Calculations on BaFe₄NaO₈ in P-31m with r2SCAN+U yield an enthalpy of formation of -1.81 eV/atom.
With r²SCAN, we obtain for Al₂IrNa in Fm-3m a B_0 of 128 GPa.
Calculations on CrCsI₃ in C2/c with GGA-PBE yield a largest atomic magnetic moment of 3.59 μB, a magnetization of 0.00 T and a magnetic energy difference ΔE = E_other − E_FM (lowest-energy other order) of -17 meV per magnetic atom. Experimentally, CrCsI3 (β, Pbcn) has an ordered moment of 3.16 μB (for Cr, 1.2 K, neutron diffraction).
Calculations on AuRbTe in Pmma with r2SCAN+rVV10 yield a theoretical smallest direct band-gap energy E_g,dir of 1.17 eV.
With r²SCAN, we obtain for La₃SbTe₃ in C2 a total magnetic moment per atom of 0.00 μB per atom.
Calculations on Li₂MoO₅Y₂ in P-1 with r2SCAN+U yield a density ρ of 4.82 g/cm3 and an energy above the lowest-energy combination of other phases of 176 meV/atom.
With r²SCAN, we obtain for Ag₂SrZn₂ in I4/mmm an enthalpy of formation of -0.22 eV/atom.
Calculations on B₅CoNi₄ in Cmcm with r²SCAN yield a total magnetic moment per atom of 0.00 μB per atom.
Calculations on Gd2Pd5Ag in P4/mmm with r²SCAN yield an enthalpy of formation of -0.78 eV/atom.
Calculations on SrZnHf2O6 in R3 with HSEsol yield a theoretical E_gap of 5.26 eV.
Calculations on Br₂HLu in Immm with r2SCAN+rVV10 yield a volume per atom of 26.0 Å³/atom.
Calculations on (C₁₂H₈Cl)Cl in P2₁ with r2SCAN+D4 yield a volume per atom of 11.0 Å³/atom.
Calculations on Na5Ag2F8 in Cmmm with r²SCAN (remark: the magnetic order is undecided) yield a largest atomic magnetic moment of 0.38 μB, a magnetization of 0.06 T, a magnitude of the spin polarization at the Fermi level of 90 % and a magnetic energy difference ΔE = E_other − E_FM (lowest-energy other order) of 0.0 meV per magnetic atom.
With r²SCAN, we obtain for Br₄O₈Si₅ in I-4 a volume per atom of 24.6 Å³/atom.
Calculations on BCo₃Ta₃W₂ in P6₃/mcm with GGA-PBE yield a volume per atom of 13.8 Å³/atom.
With r²SCAN, we obtain for AlCdCsTe₃ in C222₁ a theoretical E_gap of 2.28 eV.
Calculations on Al₂S₄Zn in P-42c with r²SCAN yield a density ρ of 2.74 g/cm3, an energy above the lowest-energy combination of other phases of 260 meV/atom and an atomization energy per atom of 3.87 eV/atom. Measurements on Al2S4Zn (P63mc) find a density of 2.6 g/cm³.
With r²SCAN, we obtain for NaCuZrS3 in Cmcm a theoretical E_gap of 0.79 eV. When it is measured, the band gap is 1.4 eV (powder, diffuse reflectance).
Calculations on As₂LuMgNi₂ in P6₃/mmc with r²SCAN yield a total magnetic moment per atom of 0.00 μB per atom.
Calculations on Cd₂F₁₅Ni₃ in R3 with r2SCAN+U yield a volume per atom of 12.2 Å³/atom.
Calculations on F₆NbV in P6₃/mmc with r2SCAN+U yield a density ρ of 3.25 g/cm3 and an energy above the lowest-energy combination of other phases of 72 meV/atom.
Calculations on ordered RbNa₀.₅Li₀.₅Te in P-4m2 (gap: HSE06, wavelength: 589, thickness: 500) with r2SCAN+rVV10 with independent particles and HSE06's gap, where absorption reaches 1 per μm (remark: by direct transitions alone, 0.07 eV above the indirect gap) yield a photon energy at which the absorption coefficient reaches 1 μm⁻¹ of 3.07 eV.
With GGA-PBE, we obtain for Fe₄ScTi in P-3m1 a largest atomic magnetic moment of 1.81 μB, a magnetization of 0.79 T, a magnitude of the spin polarization at the Fermi level of 20 % and a magnetic energy difference ΔE = E_other − E_FM (lowest-energy other order) of 30 meV per magnetic atom.
Calculations on PbPdPt₆Ru₂ in I4/mmm with r²SCAN yield a density ρ of 17.93 g/cm3, an atomization energy per atom of 5.40 eV/atom and a DOS at E_F of 0.856 per eV per atom.
Calculations on Ba₂O₆UZr in Fm-3m with r²SCAN yield a theoretical smallest direct band-gap energy E_g,dir of 0.71 eV.
Calculations on Mg5Ir2O5(BO3)2 in C2/m with HSE yield a theoretical smallest direct band-gap energy E_g,dir of 2.34 eV.
With r²SCAN, we obtain for C₃KN₃Nb in P-3m1 a volume per atom of 17.6 Å³/atom.
With GGA-PBE, we obtain for Cr₅Li₃Te₈ in P-3m1 a largest atomic magnetic moment of 3.62 μB, a magnetization of 0.53 T, a magnitude of the spin polarization at the Fermi level of 99 % and a magnetic energy difference ΔE = E_other − E_FM (lowest-energy other order) of 24.1 meV per magnetic atom.
With r2SCAN linear response, we obtain for MnPdF4 in Cmmm (transition: Curie) a Curie-Weiss temperature from linear response of -239 K.
Calculations on BGeLiO₃ in P-1 with HSE yield a theoretical E_gap of 3.81 eV.
Calculations on Tl3V2Br9 in P63/mmc (double counting: following, kelvin: 600) with PBEsol+DMFT at 600 K yield a magnetic-ion share of the DOS at whichever edge of that gap has the smaller share of 78 %.
Calculations on AlF₆Rb₂Tl in Fm-3m with r²SCAN yield a volume per atom of 17.5 Å³/atom.